Co6AlGaSi4 (space group P6/mmm) | hybrid DFT (HSE06) (remark: doubtful) | average volume per atom: 13 Å³/atom
B2 RuTa | DFT (LDA) | average volume per atom: 15 Å³/atom [experiment: volume 16.19 Å³/atom (diffraction)]
Si2CN4 (space group Aea2), -1% uniaxial strain along [010] | DFT (r2SCAN) | average volume per atom: 13 Å³/atom
H2CdF4 (space group C2/m), at 2.5 GPa | DFT (r2SCAN) | average volume per atom: 10 Å³/atom
SnTi3 (space group Pm-3m), +1.6% equibiaxial strain in (001) | hybrid DFT (HSE06) | average volume per atom: 18 Å³/atom
Au4ZnCdO8 (space group F-43m) | DFT (PBEsol) | average volume per atom: 13 Å³/atom
AlCuSe2 (space group P63/mmc) | DFT (r2SCAN) | average volume per atom: 22 Å³/atom [experiment: AlCuSe2 (I-42d): volume 21.54 Å³/atom (diffraction)]
rock-salt NSc | OFR2 | average volume per atom: 11 Å³/atom [experiment: volume 11.46 Å³/atom (diffraction)]
Co4MnTi (space group F-43m), -1.5% equibiaxial strain in (001) | DFT (PBEsol) | average volume per atom: 11 Å³/atom
OSc2Ti (space group P63/mmc), +2% equibiaxial strain in (0001) | SevenNet-l3i5 (machine-learned potential) | average volume per atom: 16 Å³/atom
Zn2V2Se3S3 (space group Pm) | DFT (PBEsol) (remark: doubtful: it relaxed to a cell whose proportions differ from the given one's by over 8%) | average volume per atom: 19 Å³/atom
CdI2-type I2Mg | r2SCAN+rVV10 | average volume per atom: 34 Å³/atom [experiment: volume 34.18 Å³/atom (150 K, diffraction)]
LuNbS4 (space group C2/c) | SevenNet-0 (machine-learned potential) | average volume per atom: 21 Å³/atom
GeS2Se2Sn (space group Cm) | r2SCAN+D3(BJ) | average volume per atom: 23 Å³/atom
Au5In2Sn2 (space group P-3m1), under an applied pressure of 0.5 GPa | DFT (PBEsol) | average volume per atom: 21 Å³/atom
Ga2Li3Ni3 (space group Pmmm) | vdW-DF3-opt1 | average volume per atom: 12 Å³/atom
Co2FeIn2Ir2Mn (space group P-4m2), P-4m2 site ordering, fraction of unlike pairs = 33% | SevenNet-0 (machine-learned potential) | average volume per atom: 15 Å³/atom
Au5Zn (space group P-62m) | PET-OMat-S (machine-learned potential) | average volume per atom: 18 Å³/atom
AlInN2 (space group P21/m) | r2SCAN+D3(BJ) | average volume per atom: 16 Å³/atom
CrCu3 (space group Pmmn), -1% biaxial strain in the (001) plane | PET-OMat-S (machine-learned potential) | average volume per atom: 12 Å³/atom
spinel In2MgSe4 | MACE-MPA-0+D3(BJ) (machine-learned potential) | average volume per atom: 26 Å³/atom
Ag3PS4 (space group I-42m) | DFT (PBEsol) | average volume per atom: 21 Å³/atom [experiment: Ag3PS4 (Pmn21): volume 21.32 Å³/atom (diffraction)]
A15 SnZr3 (space group Pm-3n) | PET-OMat-S (machine-learned potential) | average volume per atom: 22 Å³/atom [experiment: volume 22.31 Å³/atom (diffraction)]
HfNTi4 (space group C2/c), +1.2% equibiaxial strain in (010) | DFT (PBEsol) | average volume per atom: 16 Å³/atom